| formula | symmetry | case | measured | theory | result |
|---|---|---|---|---|---|
| BePbSn2Te4 | P2/m | - | - | vdW-DF-cx | DOS near EF (about ±0.2 eV) 0.105 states/eV per atom |
| cristobalite-type PNO | No. 24 | under uniaxial strain of +1.6% in the [100] direction | - | PBEsol+D3(BJ) | calculated direct band gap 5.583 eV |
| ordered Cd0.25Zn0.75O | No. 38 | using the MgZn3O4 cell parameters | Cd0.25Zn0.75O (alloy, P63mc): band gap = 2.46 eV (film, near-band-edge luminescence) | M08-SO | calculated band-gap energy 4.6 eV |
| CoPd5 | P-62m | +2.25% biaxial strain in the (10-10) plane | - | PET-OMat-S (machine-learned potential) | strain-induced change in total energy 10.68 meV per atom; average in-plane normal stress (+ tensile, − compressive) 5.165 GPa |